DFT results

Task: estimate the HSE06 result for C49-titanium disilicide (remark: without LO-TO splitting).
Answer: top optical phonon 476 cm⁻¹

Task: estimate the PET-MAD-S 1.6 (machine-learned potential) result for SnCdNa2Br6 (No. 146).
Answer: energy of formation -1.37 eV per atom

Q: What does MACE-MPA-0+D3(BJ) (machine-learned potential) give for AlSbSe3 (No. 12) (keeping the AlAsSe3 lattice) (remark: without LO-TO splitting)?
A: The top optical phonon is 342 cm⁻¹.

Q: What does HSE06 give for SiO2 (silica) (No. 20) (uniaxial strain ∥ [001]: +4.5%) (remark: doubtful: the cell's symmetry or starting geometry may have kept it from a lower structure)?
A: The theoretical smallest direct gap is 7.416 eV.
Experiment gives unstrained SiO2 (P42/mnm) an optical gap of 8.75 eV (single crystal, 290 K, optical absorption threshold).

Q: What does MACE-MPA-0 (machine-learned potential) give for CoGeN2 (No. 194) (remark: doubtful: it relaxed to a cell whose proportions differ from the given one's by over 8%)?
A: The volume is 10.0 Å³ per atom.

Q: What does LDA give for TaTl2KSe4 (No. 121)?
A: The hole mass (harmonic mean over directions) is 0.490 m_e.

Q: What does HSEsol give for KIBr2 (No. 166)?
A: The theoretical smallest direct gap is 3.185 eV, the hole mass (harmonic mean over directions) is 1.210 m_e, the elastic constant C11 is 15.01 GPa, the elastic constant C12 is 13.00 GPa, the elastic constant C13 is 6.51 GPa and the elastic constant C33 is 14.25 GPa.

Task: estimate the HSE06 result for B4P3Sb (No. 156) (uniaxial strain ∥ [1-100]: +1%).
Answer: theoretical band gap 0.58 eV

Task: estimate the HSE06 result for GaInSSe2 (No. 9).
Answer: volume 26.9 Å³ per atom

Task: estimate the TM result for OsBeSi (No. 107).
Answer: theoretical band gap 0.58 eV

Task: estimate the r2SCAN result for AlGe2Sb (No. 122) ((001) plane strained biaxially by +1.6%).
Answer: lowest optical phonon at the zone centre (negative if imaginary) 69.11 cm⁻¹

Q: What does r2SCAN give for ordered In0.75Ga0.25Sb (No. 38)?
A: The density is 5.563 g/cm³, the mean distance to the nearest neighbour is 2.753 Å, the lattice constant a is 4.562 Å, the lattice constant b is 9.134 Å, the lattice constant c is 12.91 Å and the mean distance from the Sb site to its 4 nearest neighbours is 2.796 Å.

Task: estimate the RPA@r2SCAN result for MoW2SiC4 (No. 156).
Answer: energy of formation 0.43 eV per atom

Task: estimate the PBEsol result for AlGaInBAsN3 (No. 1).
Answer: mean electron mass 0.22 electron masses

Task: estimate the HSE06 result for ordered MgSe0.5Te0.5 (No. 123) (remark: doubtful).
Answer: hole mass (harmonic mean over directions) 0.356 m_e

Task: estimate the HSE06 result for ZrMgK2S4 (No. 10).
Answer: lattice constant a 6.641 Å, lattice constant b 3.831 Å, lattice constant c 7.593 Å, density 2.896 g/cm³, mean distance to the nearest neighbour 2.717 Å and β of the conventional cell 107.1 °

Task: estimate the PET-OMat-S (machine-learned potential) result for Cd2ZnMg3Cl6 (No. 12) (remark: doubtful: the cell and its end members may not have kept one structure).
Answer: energy of mixing from MgCdCl2 and MgZnCl2 in the R-3m structure -0.013 meV/atom

Q: What does PET-MAD-S 1.6 (machine-learned potential) give for Ba2AgAs (Fm-3m)?
A: The bulk modulus is 35 GPa.

Task: estimate the r2SCAN result for RbBe2F5 (C2).
Answer: volume 14.0 Å³ per atom
In experiments on RbBe2F5 (P1), the volume is 14.31 Å³/atom (diffraction).

Task: estimate the HSE06 result for 2H-VS2 (P63/mmc) (remark: doubtful).
Answer: theoretical band gap 0.66 eV

Task: estimate the PBEsol result for CaNaAsO4 (No. 82).
Answer: static permittivity 5.3

Q: What does r2SCAN+rVV10 give for Al6RhNi3Nb2 (No. 107) (at 5 GPa)?
A: The volume is 13.2 Å³ per atom.

Task: estimate the PET-OMat-S (machine-learned potential) result for GaYN2 (No. 156).
Answer: volume 15.2 Å³ per atom

Q: What does PET-OMAD-S (machine-learned potential) give for Ag2SrTe2 (No. 164) (remark: without LO-TO splitting)?
A: The top optical phonon is 131 cm⁻¹.

Task: estimate the r2SCAN+D3(BJ) result for Pt4S2Se5Te (No. 156) ((0001) plane strained biaxially by +0.5%).
Answer: theoretical band gap 0.00 eV

Q: What does PET-OMat-S (machine-learned potential) give for MgCa3Te4 (No. 215)?
A: The bulk modulus is 27 GPa.

Q: What does vdW-DF3-opt2 give for AuTa4 (No. 87) ((110) plane strained biaxially by +2%)?
A: The density of states within about 0.2 eV of the Fermi level is 0.879 states/eV per atom, the energy relative to the unstrained cell is 10.67 meV/atom and the mean in-plane stress, positive in tension is 4.887 GPa.

Task: estimate the MS1 result for Zr2CSb (No. 194).
Answer: volume 17.8 Å³ per atom

Q: What does r2SCAN give for B3 beryllium sulfide ((110) plane strained biaxially by +2%)?
A: The density is 2.286 g/cm³, the mean distance to the nearest neighbour is 2.119 Å, the shortest distance from S to its first shell of neighbours is 2.119 Å, the longest distance from S to its first shell of neighbours is 2.146 Å and the strain normal to the (110) plane is -0.842 %.
As measured, unstrained BeS (ZnS type, F-43m) has a density of 2.36 g/cm³.

Task: estimate the HSE06 result for RuV5 (No. 65) ((100) plane strained biaxially by -1.5%) (remark: without LO-TO splitting).
Answer: top optical phonon 336 cm⁻¹

Q: What does PBEsol on HSE06 bands + SOC give for TeS2 (tellurium disulfide) (No. 5)?
A: The electron mobility at 300 K (mean over directions) is 19.84 cm²/(V s) and the hole mobility at 300 K (mean over directions) is 53.36 cm²/(V s).

Q: What does PBEsol give for Mg2CdS2Se (No. 160) (at 4 GPa)?
A: The lowest optical phonon at the zone centre (negative if imaginary) is 33.93 cm⁻¹.